DFT-PBEsol gives Sn2Au in Fm-3m (in the AuAl2 lattice) a N(E) within ~0.2 eV of EF of 0.479 states/eV per atom and a mean Fermi speed of 9.215 10⁵ m/s.
hybrid DFT (HSE06) predicts that tungsten triselenide in P-42_1m ((001)-plane biaxial strain: +0.8%) has a theoretical minimum direct band gap of 1.046 eV.
DFT-PBE gives ZnCdS2 in R3m (uniaxially strained by -2.4% along [0001], zero transverse strain) a theoretical minimum direct band gap of 1.422 eV.
vdW-DF2 gives Zn3MgO4 in Cm a theoretical minimum direct band gap of 1.441 eV. In experiments on Mg0.25Zn0.75O (alloy, wurtzite, P63mc), the band gap is 3.8 eV (film, 300 K, optical absorption).
DFT-PBE predicts that HgCdK2Cl6 in P4/mmm has an electron effective mass of 0.21 m₀.
BLYP predicts that NaScSn2O6 in I-42m has a directionally averaged hole effective mass (harmonic mean) of 1.030 m₀.
DFT-PBEsol predicts that AlInO3 in R3m (-3% biaxial strain in (11-20), no Poisson relaxation) has an average nearest-neighbor distance of 1.891 Å, a shortest bond length from Al to its first coordination sphere of 1.832 Å and a longest center-to-vertex distance in the Al coordination polyhedron of 1.850 Å.
MACE-MPA-0 (machine-learned potential) gives Nb3TaN4 in Imm2 a mean atomic volume of 10.9 Å³/atom.
DFT-PBE predicts that AlGaSb2 in R3m has a mass density of 4.696 g/cm³, an average nearest-neighbor distance of 2.692 Å, a lattice parameter a of 4.399 Å, a lattice parameter c of 21.54 Å and a mean Sb-site bond distance (CN = 4) of 2.693 Å.
GW (G₀W₀@PBE) gives wurtzite tin monocarbide a theoretical minimum direct band gap of 1.231 eV.
DFT (LDA) predicts that Al4Ba in I4/mmm ((001)-plane biaxial strain: +1.5%) has a lattice parameter a of 4.544 Å, a lattice parameter c of 11.07 Å, a mass density of 3.563 g/cm³, an average nearest-neighbor distance of 2.827 Å, a shortest bond length from Ba to its first coordination sphere of 3.473 Å and a longest center-to-vertex distance in the Ba coordination polyhedron of 3.581 Å. In experiments on unstrained Al4Ba (I4/mmm), the density is 3.54 g/cm³ (X-ray density). In experiments on unstrained Al4Ba (body-centred tetragonal, I4/mmm), a = 4.54, c = 11.16 Å.
DFT-PBEsol gives VWN2 in P-3m1 a lowest zone-centre optic mode frequency (negative when imaginary) of 209.4 cm^-1.
DFT-PBE gives InSc2YN4 in I4/mmm a formation energy per atom of -1.28 eV per atom.
DFT-PBE predicts that W2Hf2C3 in R-3m (uniaxially strained by +1.5% along [0001], zero transverse strain) has a N(E) within ~0.2 eV of EF of 0.487 states/eV per atom, an E_strain of 3.196 meV per atom and a tension-positive uniaxial stress of 5.212 GPa.
LDA+U predicts that vanadium(IV) oxide in Fm-3m has a Fermi-level density of states of 0.550 states/eV per atom, a mean Fermi speed of 1.568 10⁵ m/s, a spin polarisation of the electronic states near the Fermi level of 99.96 % and a largest atomic spin magnetic moment of 1.220 Bohr magnetons.
PBE+D3(BJ) gives HfSeTe in P-3m1 a formation energy per atom of -0.92 eV per atom.
DFT-PBEsol gives Zn2Mg2S3Se in P3m1 ((0001)-plane biaxial strain: -0.8%) a mean atomic volume of 21.5 Å³/atom.
SevenNet-0 (machine-learned potential) predicts that Al2PtCo in P4/mmm has a bulk modulus K of 169 GPa.
PW91 predicts that ZnPbSeTe in P3m1 has an electron effective mass of 0.31 m₀.
DFT (LDA) gives B2 caesium bromide a mean atomic volume of 36.0 Å³/atom.
RPBE gives Ge6SSe3Te2 in Cm a formation energy per atom of -0.13 eV per atom.
EAM (force field) predicts that hexagonal close-packed rhenium ((0001)-plane biaxial strain: +0.75%) (remark: without LO-TO splitting) has an ω_max(Γ) of 249 cm^-1.
DFT-PBEsol gives wurtzite indium monoantimonide (initial space group Cmc21) a mean atomic volume of 34.7 Å³/atom. Experimentally, InSb (F-43m) has a volume of 33.85 Å³/atom (diffraction).
DFT (LDA) gives hcp elemental tantalum in P6_3/mmc a N(E) within ~0.2 eV of EF of 1.213 states/eV per atom, a mean Fermi speed of 5.312 10⁵ m/s and a structural energy difference ΔE relative to the bcc phase of 309.1 meV per atom.
DFT (r2SCAN) gives WVO5 in Pmn2_1 a magnetization M of 0.14 μ_B/atom.
SevenNet-0 (machine-learned potential) gives Al3HgLa in I4mm a mean atomic volume of 22.1 Å³/atom.
PET-OMAD-S (machine-learned potential) gives t-hafnium(IV) oxide (uniaxially strained by +1.5% along [001]) an E_strain of 2.104 meV per atom and a tension-positive uniaxial stress of 3.966 GPa.
DFT-PBEsol gives CrBrCl in P4/nmm a magnetization M of 1.33 μ_B/atom.
DFT (r2SCAN) gives Mo2W3 in C2/m ((001)-plane biaxial strain: -1.6%) a N(E) within ~0.2 eV of EF of 0.473 states/eV per atom, an E_strain of 14.82 meV per atom and a mean in-plane stress (negative in compression) of -9.450 GPa.
PET-MAD-S 1.6 (machine-learned potential) gives Sn2Si3Ge5 in I-4m2 a formation energy per atom of 0.06 eV per atom.
DFT-PBE gives PbSi2N4 in Cc (in the GeSi2N4 lattice) an average nearest-neighbor distance of 1.742 Å and a mean Pb-site bond distance (CN = 4) of 2.044 Å.
MACE-MPA-0 (machine-learned potential) gives Al2InP3 in Pmm2 (uniaxially strained by +2% along [010]) an E_strain of 3.080 meV per atom and a tension-positive uniaxial stress of 2.181 GPa.